Benchmark for CrI3 (R-3)

Formation energy: calculated: r2SCAN+rVV10 -0.645 eV/atom; r2SCAN+U+rVV10 -0.567 eV/atom | experiment: -205 kJ/mol, or -0.531 eV/atom (formation enthalpy, trigonal)
Lattice constant a: calculated: rVV10 6.938 Å | experiment: 6.867 Å (diffraction)
Lattice constant c: calculated: rVV10 19.68 Å | experiment: 19.807 Å (diffraction)
Net moment: calculated: HSE06 0.75 μB/atom; vdW-DF2 0.75 μB/atom; optB86b-vdW 0.75 μB/atom; r2SCAN+U+rVV10 0.75 μB/atom; LDA 0.75 μB/atom; MVS 0.75 μB/atom; r2SCAN+rVV10 0.75 μB/atom; HISS 0.75 μB/atom; HSE06+D3(BJ) 0.75 μB/atom; rVV10 0.75 μB/atom | experiment: 0.775 μB (saturation moment per atom, BiI3 type); 0.75 μB (saturation moment per atom, SQUID magnetometry)